Crystal & Symmetry & Case & Theory & Result & expt. \\
\hline
HfMoSi & P3m1 & - & DFT-PBEsol & density of states within about 0.2 eV of the Fermi level 0.521 states/eV per atom; mean Fermi velocity 4.200 10⁵ m/s; shear modulus (Hill average) 44.57 GPa; Young's modulus (Hill average) 122.1 GPa; elastic constant C11 213.9 GPa; elastic constant C12 101.3 GPa & - \\
Pd2In3 & P-3m1 & - & DFT-PBEsol & density of states within about 0.2 eV of the Fermi level 0.287 states/eV per atom; shear modulus (Hill average) 45.76 GPa; Young's modulus (Hill average) 120.3 GPa; elastic constant C11 164.6 GPa; elastic constant C12 84.42 GPa; elastic constant C13 68.09 GPa & - \\
Pd & Fm-3m & at 6 GPa & DFT-r2SCAN & density of states within about 0.2 eV of the Fermi level 1.994 states/eV per atom; mean Fermi velocity 2.989 10⁵ m/s; Drude plasma energy (mean over directions) 7.513 eV; resistivity times mean free path, ρλ (mean over directions) 4.352 10⁻¹⁶ Ω m² & Pd (Fm-3m) at ambient pressure: plasma energy 6.5 eV (crystalline, Drude range up to 0.16 eV, damping 0.16 eV, optical) \\
NbZrTi2N4 & P4/mmm & - & TPSS & density of states within about 0.2 eV of the Fermi level 0.403 states/eV per atom & - \\
LiPd$_2$Sn & Fm$\bar{3}$m & - & WC & density of states within about 0.2 eV of the Fermi level 0.397 states/eV per atom; mean Fermi velocity 8.656 10⁵ m/s & - \\
TaNbMoP3 & P3m1 & - & DFT-PBEsol & density of states within about 0.2 eV of the Fermi level 0.397 states/eV per atom; shear modulus (Hill average) 134.0 GPa; Young's modulus (Hill average) 333.2 GPa; elastic constant C11 318.0 GPa; elastic constant C12 117.7 GPa; elastic constant C13 169.1 GPa & - \\
hcp Cd & - & under 1 GPa & DFT-r2SCAN & density of states within about 0.2 eV of the Fermi level 0.201 states/eV per atom; mean Fermi velocity 15.11 10⁵ m/s & - \\
TiWMoAl5 & P4/mmm & - & DFT-r2SCAN & density of states within about 0.2 eV of the Fermi level 0.654 states/eV per atom & - \\
δ-AuSn & - & +1% (11$\bar{2}$0) biaxial strain & DFT-PBE & density of states within about 0.2 eV of the Fermi level 0.339 states/eV per atom; mean Fermi velocity 11.15 10⁵ m/s; energy relative to the unstrained cell 0.963 meV/atom; mean in-plane stress, positive in tension 0.682 GPa & - \\
face-centered cubic Ir & - & - & DFT-PBE & density of states within about 0.2 eV of the Fermi level 0.911 states/eV per atom; mean Fermi velocity 7.913 10⁵ m/s; Drude plasma energy (mean over directions) 10.74 eV; resistivity times mean free path, ρλ (mean over directions) 3.681 10⁻¹⁶ Ω m²; shear modulus (Hill average) 207.6 GPa; Young's modulus (Hill average) 517.4 GPa & shear modulus 209 GPa (fcc), Young's modulus 524 GPa (annealed); Ir (Fm-3m): product of resistivity and mean free path 3.8 10⁻¹⁶ Ω m² (film, 295 K, by Fuchs' model, Fuchs-Sondheimer fit of resistivity against thickness) \\
RhRu & P$\bar{3}$m1 & - & optB88-vdW & density of states within about 0.2 eV of the Fermi level 1.080 states/eV per atom; mean Fermi velocity 4.376 10⁵ m/s & - \\
CsCl-type AlRu & - & - & DFT-PBEsol & density of states within about 0.2 eV of the Fermi level 0.772 states/eV per atom; mean Fermi velocity 5.696 10⁵ m/s; Drude plasma energy (mean over directions) 7.871 eV; resistivity times mean free path, ρλ (mean over directions) 5.542 10⁻¹⁶ Ω m² & - \\